Simulation summary

crystal & symmetry & theory & remark & result & measured \\
\hline
orthorhombic Sr2Bi2O5 & #62 & DFT (LDA) & - & lattice parameter a 13.955 Å; b lattice parameter 6.083 Å; c-axis length 7.520 Å & a = 14.307 Å (powder XRD, on the paper's own axes) \\
monoclinic TiS3 & #11 & PBE+D3 & - & lattice parameter a 4.904 Å; b lattice parameter 3.372 Å; c-axis length 8.683 Å; β angle 97.20 ° & a = 4.968, b = 3.401, c = 8.81 Å (295 K, powder X-ray diffraction, on the paper's own axes) \\
olivine-type BeAl2O4 & - & DFT (r2SCAN) & - & lattice parameter a 9.403 Å; b lattice parameter 5.473 Å; c-axis length 4.422 Å & a = 9.404, b = 5.476, c = 4.427 Å (diffraction, on the paper's own axes) \\
monoclinic KAsSe2 & #9 & DFT-PBE & - & lattice parameter a 7.917 Å; b lattice parameter 11.254 Å; c-axis length 12.884 Å; β angle 107.25 ° & - \\
C15 CaAl2 & Fd-3m & vdW-DF2 & - & lattice parameter a 8.068 Å & a = 8.02 Å (C15 Laves) \\
orthorhombic AlOCl & #59 & PBE0 & - & lattice parameter a 3.142 Å; b lattice parameter 3.621 Å; c-axis length 8.818 Å & a = 3.61, b = 3.62, c = 7.67 Å (diffraction, on the paper's own axes) \\
SrCd2Sb2 & P-3m1 & r²SCANh & - & lattice parameter a 4.744 Å; c-axis length 7.874 Å & a = 4.709, c = 7.822 Å (diffraction) \\
matlockite-type BaClF & P4/nmm & BEEF-vdW & - & lattice parameter a 4.469 Å; c-axis length 7.422 Å & a = 4.394 Å (PbFCl type) \\
ScAlO3 perovskite & Pnma & LAK & - & lattice parameter a 5.246 Å; b lattice parameter 7.249 Å; c-axis length 4.955 Å & a = 5.232, b = 7.205, c = 4.937 Å (283 K, diffraction, on the paper's own axes) \\
cubic GeTe & #225 & r²SCAN0 & - & lattice parameter a 5.950 Å & a = 6 Å (cubic rock-salt) \\
orthorhombic CsPbI2Br & #62 & LAK & - & lattice parameter a 9.221 Å; b lattice parameter 11.809 Å; c-axis length 8.663 Å & - \\
Ba2NiWO6 & Fm-3m & LAK & - & lattice parameter a 8.159 Å & a = 8.075 Å (polycrystal, powder X-ray diffraction) \\
tetragonal Cr5B3 & #140 & HSE06+D3 & - & lattice parameter a 5.393 Å; c-axis length 9.895 Å & a = 5.46 Å (Cr5B3 type) \\
orthorhombic ThSi & #62 & RPBE & - & lattice parameter a 8.015 Å; b lattice parameter 4.153 Å; c-axis length 5.928 Å & a = 7.88, b = 4.15, c = 5.89 Å (diffraction, on the paper's own axes) \\
half-Heusler NbFeSb & - & PBE0 & - & lattice parameter a 5.880 Å & a = 5.95 Å (half-Heusler, ceramic) \\
monoclinic B2S3 & P21/c & HSEsol & - & lattice parameter a 4.138 Å; b lattice parameter 10.759 Å; c-axis length 18.859 Å; β angle 96.18 ° & - \\
half-Heusler MnNiSb & - & PBE0 & - & lattice parameter a 5.925 Å & a = 5.913 Å (diffraction) \\
orthorhombic Co2Si & #62 & optB86b-vdW & - & lattice parameter a 4.850 Å; b lattice parameter 3.692 Å; c-axis length 7.011 Å & a = 4.918, b = 3.738, c = 7.109 Å (diffraction, on the paper's own axes) \\
A15 Nb3Pb & - & revPBE & - & lattice parameter a 5.394 Å & a = 5.333 Å (diffraction) \\
cubic CoSe2 & - & AM05 & - & lattice parameter a 5.727 Å & a = 5.859 Å \\
alpha-Zr & - & vdW-DF3-opt2 & - & lattice parameter a 3.201 Å; c-axis length 5.134 Å & a = 3.23, c = 5.15 Å (α, hcp, phase stable below 840 C) \\
orthorhombic K2PdSe10 & #55 & r²SCAN+rVV10 & - & lattice parameter a 8.320 Å; b lattice parameter 16.477 Å; c-axis length 10.994 Å & - \\
B2 ScPt & Pm-3m & SCAN & - & lattice parameter a 3.262 Å & a = 3.268 Å (CsCl type) \\
CaB6 & Pm-3m & revPBE+D3 & - & lattice parameter a 4.109 Å & a = 4.15 Å (CaB6 type (D21)) \\
Heusler Co2FeGe & Fm-3m & DFT-PBE & - & lattice parameter a 5.738 Å & a = 5.738 Å (Heusler) \\
rock salt NaH & - & revPBE & - & lattice parameter a 4.918 Å & a = 4.88 Å (rock salt, X-ray diffraction) \\
EuSe2 & I4/mcm & AM05 & - & lattice parameter a 6.255 Å; c-axis length 7.534 Å & a = 6.396, c = 7.859 Å (tetragonal, single crystal, 273 K, single-crystal X-ray diffraction) \\
tetragonal Sr3Cu2Sc2O5S2 & #139 & SCAN & - & lattice parameter a 4.056 Å; c-axis length 25.835 Å & a = 4.076, c = 25.985 Å (diffraction) \\
BiMnO3 & C2/c & LAK & - & lattice parameter a 9.688 Å; b lattice parameter 5.701 Å; c-axis length 9.990 Å; β angle 110.70 ° & a = 9.552, b = 5.627, c = 9.878 Å (single crystal, 300 K, single-crystal X-ray diffraction, on the paper's own axes) \\
wurtzite InN & P63mc & r²SCANh & - & lattice parameter a 3.537 Å; c-axis length 5.700 Å & a = 3.545 Å (300 K) \\
Na3MoO4Cl & P4/nmm & revPBE+D3 & D3 may have made this false & lattice parameter a 7.504 Å; c-axis length 5.319 Å & a = 7.494, c = 5.341 Å (296 K, diffraction) \\
1T-VSe2 & #164 & PBE0 & - & lattice parameter a 3.433 Å; c-axis length 6.998 Å & a = 3.352 Å \\